First-principles data

carbon disulfide (space group Pbcn, No. 60) by CHGNet 0.3.0+D3(BJ) (machine-learned potential) (remark: doubtful: it relaxed to a cell whose proportions differ from the given one's by over 8%) -> volume 29 Å³ per atom
CuGa4MnSe8 (space group R3m), on the lattice of CuIn4MnSe8 by DFT (PBEsol) -> net moment 0.3 μB per atom
beryllium tin lead arsenide Be₂SnPbAs₄ (space group I4̄, No. 82), external pressure of 1 GPa by PET-MAD-S 1.6 (machine-learned potential) -> volume 22 Å³ per atom
lead cadmium tin selenide Pb₂Cd₂SnSe₅ (space group R3m, No. 160), R3m ordering, 12% unlike pairs by DFT (PBEsol) (remark: doubtful: the gap is so narrow that the bands may be inverted) -> hole mass (harmonic mean over directions) 0.364 m_e
R-niobium pentoxide (space group C2/m, No. 12), ε_[001] = +2.4%, uniaxial by HSE06 hybrid DFT -> computed smallest direct gap 4.627 eV, energy relative to the unstrained cell 3.961 meV/atom, uniaxial stress, positive in tension 3.690 GPa [lab value: unstrained Nb2O5 (orthorhombic T-phase, Pbam): band gap 3.42 eV (powder, UV-vis spectroscopy)]
intermetallic LaAu₂Zn₂ (space group I4/mmm, No. 139) by HSE06 hybrid DFT (remark: without LO-TO splitting) -> top optical phonon 156 cm⁻¹
calcium lanthanum oxide CaLa₂O₄ (space group Fd3̄m, No. 227) by MACE-MPA-0 (machine-learned potential) -> shear modulus (Hill average) 38.96 GPa, Young's modulus (Hill average) 101.3 GPa, elastic constant C11 128.1 GPa, elastic constant C12 62.89 GPa, elastic constant C44 43.90 GPa, Poisson's ratio (Hill average) 0.300
intermetallic Cd₂Zn₃Ga₃ (space group R32, No. 155) by DFT (PBEsol) -> density of states within about 0.2 eV of the Fermi level 0.342 states/eV per atom